Ta7MoSi4 [C2] (middle pair) was studied in PBEsol, where its density of states within about 0.4 eV of the Fermi level equals 0.628 states/eV per atom and its interaction energy of the pair (negative for attraction) equals -0.053 eV.
the (100) orthorhombic HfMoGe surface [Pnma, no. 62] (10.4 Å thick film) was studied in r2SCAN+SOC, where its work function equals 3.3 eV.
Within HISS, Ti5Ru3 [P4/mmm] is found to have a density of states within about 0.2 eV of the Fermi level of 0.516 states/eV per atom.
Within r2SCAN+D4, monoclinic barium orthosilicate [P2_1/m, no. 11] is found to have a calculated smallest direct gap of 5.396 eV.
Within PBEsol, the (100) surface of LiEuO2 [Pnma] (5.6 Å film) is found to have a surface energy of 1.1 J/m2.
Within HSE06, Zr2RuPd [P4/mmm] (remark: doubtful: it includes the strain energy of another functional's geometry) is found to have a formation energy of -0.8 eV/atom.
Ni at the Si position in monoclinic strontium orthosilicate (substitution level 1/4) was studied in PBEsol, where its net spin moment of the cell equals 4 μB and its largest spin moment on one atom equals 1.881 μB.
A neutral Sn-on-Ga antisite (site 1 of 2) in MgGa2SnO6 [R3] (40-atom cell) was studied in HSE06, where its calculated widest gap near the Fermi level equals 3.909 eV and its calculated gap between filled and empty levels equals 0.000 eV.
Within MACE-MPA-0 (machine-learned potential), the (101) tetragonal Pt4GaSn surface [P4/mmm, no. 123] (13.7 Å thick film) is found to have a surface energy of 1.2 J/m2.
Within HSE06, Ta4Mo5 [I4/mmm] is found to have a density of states within about 0.2 eV of the Fermi level of 0.510 states/eV per atom.
the (110) monoclinic Ba2Ca3Ag2 surface [C2/m, no. 12] (12.6 Å thick film) was studied in HSE06 (remark: doubtful: it includes the strain energy of another functional's geometry), where its surface energy equals 0.5 J/m2.
orthorhombic Cs4CdFeF8 [Cmmm, no. 65] was studied in PBEsol (remark: doubtful), where its electron effective mass equals 0.57 m_e.
tetragonal Ti2RhPtCuAgAl2 [I-4, no. 82] was studied in r2SCAN+SOC, where its density of states within about 0.4 eV of the Fermi level equals 0.534 states/eV per atom and its energy of mixing from Ti2RhPtCu2Al2 and Ti2RhPtAg2Al2 in the P-4m2 structure equals 3.050 meV/atom.
Mo substituting for Nb in Nb4FeP [P4/mcc] (1 in 16) was studied in PBEsol, where its substitution energy equals 0.3 eV.
monoclinic FeCoNiAu3 [Pm, no. 6] was studied in PBEsol, where its density of states within about 0.4 eV of the Fermi level equals 0.839 states/eV per atom, its spin polarisation near the Fermi level equals -58.41 %, its largest spin moment on one atom equals 2.935 μB and its energy of mixing from FeCoNi4 and FeCoAu4 in the Amm2 structure equals 27.46 meV/atom.
the (11-20) trigonal VWTaC3 surface [P3m1, no. 156] (9.2 Å thick film) was studied in PBEsol, where its work function equals 4.4 eV.
the (001) tetragonal Pd2Ni surface [I4/mmm, no. 139] (21.8 Å thick film) was studied in LDA, where its work function equals 5.5 eV.
Within PET-MAD-S 1.6 (machine-learned potential), rhombohedral Hf8C4N [R-3m, no. 166] is found to have a bulk modulus of 147 GPa.
Within MACE-MPA-0 (machine-learned potential), rhombohedral TlBO3 [R-3c, no. 167] is found to have a bulk modulus of 106 GPa.
orthorhombic Zn3NiO4 [Cmmm, no. 65] was studied in PBEsol (remark: not the ground state), where its bulk modulus equals 194 GPa.
Within LDA, Bi substituting for P in Ca5SbP2 [Fmmm] (1 in 8) is found to have a substitution energy of 1.1 eV.
Within r²SCAN, a neutral O vacancy (next to 1 In and 2 Sc) in Sc2IrInO8 [Cmmm] (24-atom cell) is found to have a density of states within about 0.4 eV of the Fermi level of 0.446 states/eV per atom.
the (110) orthorhombic Rb3TaSe2Po2 surface [Fmm2, no. 42] (17.0 Å thick film) was studied in HSE06, where its ionization potential equals 5.1 eV.
Within PBEsol, CaCo2P2 [I4/mmm] is found to have a lattice constant a of 3.796 Å, a lattice constant c of 9.424 Å, a density of 5.378 g/cm³, a mean distance to the nearest neighbour of 2.358 Å and a shortest distance between two atoms of 2.210 Å. Experimentally, it has a = 3.858, c = 9.593 Å.
Within v2-sregTM, orthorhombic UPO4Cl [Cmcm, no. 63] is found to have a largest spin moment on one atom of 1.979 μB.
the (11-20) trigonal InCdTiCl6 surface [P312, no. 149] (13.2 Å thick film) was studied in r²SCAN, where its electron affinity equals 4.7 eV.
A neutral vacant Cu site in triclinic LaCu2Zn10 [P-1, no. 2] (26-atom host supercell, chemical potentials taken from the elemental phases) was studied in MACE-MPA-0 (machine-learned potential), where its formation energy equals 0.8 eV.
Within PET-OMat-S (machine-learned potential), α-copper indium diselenide is found to have a bulk modulus of 54 GPa. Experiment gives it a bulk modulus of 48 GPa (chalcopyrite).
Within MS-PBEl, Te at the P position in orthorhombic SrAuP [Pmmm, no. 47] (with 12.5% tellurium) is found to have a density of states within about 0.4 eV of the Fermi level of 0.213 states/eV per atom.
The (010) surface of Sr2PbSnO6 [P21/c] (8.8 Å film) was studied in r2SCAN+rVV10, where its surface energy equals 1.4 J/m2.
The (110) surface of Mo8Ru [I4/mmm] (13.2 Å film) was studied in HSE06 (remark: doubtful), where its density of states within about 0.2 eV of the Fermi level equals 0.718 states/eV per atom.
Cs2TiF6 [Fm-3m] was studied in HISS+SOC, where its calculated band gap equals 8.4 eV.